Computed values

Sc5ZrRh6 [C2/m], Ag substituting for Rh (next to 6 Sc and 2 Zr), 1 in 18 by r2SCAN -> ΔE$_{sub}$ 1.94 eV
Si8CGe7 [Pmm2] by r2SCAN -> theoretical E$_{LUMO}$ − E$_{HOMO}$ 0.000 eV
Hf$_3$Zr$_3$B$_3$N$_2$ [No. 8] by r2SCAN -> average distance from Zr to its 5 nearest neighbors 2.361 Å, average distance from Hf to its 5 nearest neighbors 2.345 Å
Mg$_2$SnSiAs$_4$ [No. 82], (100) slab, 6.0 Å thick layer by LDA (remark: doubtful: it includes the strain energy of another functional's geometry) -> surface energy σ 0.72 J/m²
Ba$_2$IrO$_4$ [No. 139], substitutional F on the O site (next to 1 Ir), 1/20 substitution by HSE06 -> ΔE$_{sub}$ -2.13 eV
rhombohedral Mn$_5$Al$_8$, substitutional Mo on the Al site (next to 8 Al and 3 Mn), 1/16 substitution by PBEsol (remark: doubtful) -> ΔE$_{sub}$ 0.22 eV
BaRh3Ge2 [Imma], neutral Rh vacancy (site 1 of 2), 36-atom cell, from the pure elements by HSE06 (remark: doubtful: it includes the strain energy of another functional's geometry) -> E$_{form}$ 1.58 eV
MgSc2Hf [P4/mmm], (110) surface, 9.0 Å film by r2SCAN+SOC -> D(E) averaged from about 0.2 eV below to about 0.2 eV above E$_F$ 1.039 states/eV per atom
FeCo$_5$ [No. 155], substitutional Ni on the Fe site, 1/4 substitution by optPBE-vdW -> D(E) averaged from about 0.4 eV below to about 0.4 eV above E$_F$ 1.135 states/eV per atom, near-E$_F$ spin polarization -48.13 %, M$_{tot}$ per cell 39.45 μB, largest on-site spin moment 2.501 μB
SrNi$_2$TeO$_6$ [No. 146], neutral Cu interstitial, periodic cell with 40 atoms by PBEsol+U -> M$_{tot}$ per cell 1.001 μB, largest on-site spin moment 1.751 μB
La$_4$InGa$_2$ [No. 166], substitutional Si on the In site, 1/4 substitution by N12-SX -> D(E) averaged from about 0.4 eV below to about 0.4 eV above E$_F$ 0.677 states/eV per atom
Na2PtS2 [Immm] by HSE06 (remark: doubtful: it includes the strain energy of another functional's geometry) -> formation enthalpy -0.99 eV/atom
TiTaCN [No. 160], (11$\bar{2}$0) slab, 6.1 Å thick layer by BEEF-vdW -> D(E) averaged from about 0.2 eV below to about 0.2 eV above E$_F$ 0.465 states/eV per atom
A15 Cr$_3$Ge by BEEF-vdW -> D(E) averaged from about 0.4 eV below to about 0.4 eV above E$_F$ 0.802 states/eV per atom
Y$_2$CN$_2$O$_2$ [No. 164], (11$\bar{2}$0) slab, 9.2 Å thick layer by MVS -> ionization potential (IP) 4.85 eV
MoVSe$_2$Te$_2$ [No. 156], substitutional Sb on the Mo site, 1/4 substitution by r2SCAN+rVV10 -> ΔE$_{sub}$ 3.74 eV
orthorhombic BaCu$_2$Se$_2$, (001) slab, 10.6 Å thick layer by HSE12s -> theoretical E$_{gap}$ 1.58 eV; vs experiment: BaCu2Se2 (Pnma): optical gap = 1.8 eV (roughly, at room temperature, by optical transmission and diffuse reflectance, on a polycrystal)
Na3Ca2BiO6 [Fddd], (001) surface, 5.0 Å film by r2SCAN -> surface energy σ 1.10 J/m²
CrIr3 [Pm-3m] by PBEsol -> D(E) averaged from about 0.4 eV below to about 0.4 eV above E$_F$ 0.756 states/eV per atom, near-E$_F$ spin polarization 36.02 %, largest on-site spin moment 1.584 μB
MgMnF4 [C2/c], (010) surface, 10.8 Å film by WC -> largest on-site spin moment 4.660 μB
La$_2$Pd$_4$GeAs$_3$ [No. 115], neutral vacant Pd site (site 3 of 3), 30-atom host supercell, chemical potentials taken from the elemental phases by HSE06 (remark: doubtful: it includes the strain energy of another functional's geometry) -> E$_{form}$ 1.85 eV
Ba$_4$SbSe$_2$Br [No. 139], substitutional S on the Se site, 1/8 substitution by HSE06 -> theoretical max. energy gap near E$_F$ 1.173 eV, theoretical E$_{LUMO}$ − E$_{HOMO}$ 1.173 eV
RbMgSb [No. 129], (100) slab, 7.3 Å thick layer by HSE06 -> theoretical E$_{gap}$ 1.14 eV
B$_4$P$_2$AsSb [No. 8] by PET-MAD-S 1.6 (machine-learned potential) (remark: without LO-TO splitting) -> maximum zone-center phonon frequency (no LO-TO splitting) 776 cm-1
PtAgCu$_5$Al [No. 160], (11$\bar{2}$0) slab, 6.2 Å thick layer by HSE06 -> theoretical E$_{gap}$ 0.00 eV
SrCuAs [No. 194] by PBEsol -> D(E) averaged from about 0.4 eV below to about 0.4 eV above E$_F$ 0.180 states/eV per atom
Y$_5$Ni$_2$As [No. 69], neutral interstitial As, 32-atom host supercell, chemical potentials taken from the elemental phases by r2SCAN+rVV10 (remark: doubtful: it includes the strain energy of another functional's geometry) -> E$_{form}$ -2.08 eV
Cs$_2$RhF$_4$Cl$_2$ [No. 139], (100) slab, 3.5 Å thick layer by r2SCAN -> surface energy σ 0.19 J/m²
Heusler ScAg$_2$In, substitutional Au on the Ag site, 1/16 substitution by r2SCAN+SOC -> D(E) averaged from about 0.4 eV below to about 0.4 eV above E$_F$ 0.370 states/eV per atom
SrTiSn$_3$ [No. 194], (11$\bar{2}$0) slab, 10.4 Å thick layer by PBEsol -> work function 4.14 eV
YScAl$_2$N$_4$ [No. 12] by SOGGA -> theoretical max. energy gap near E$_F$ 0.656 eV, theoretical E$_{LUMO}$ − E$_{HOMO}$ 0.656 eV
Na$_3$CrH$_6$ [No. 148], substitutional Mn on the Cr site, 1/7 substitution by r2SCAN+rVV10 -> M$_{tot}$ per cell 20 μB, largest on-site spin moment 2.278 μB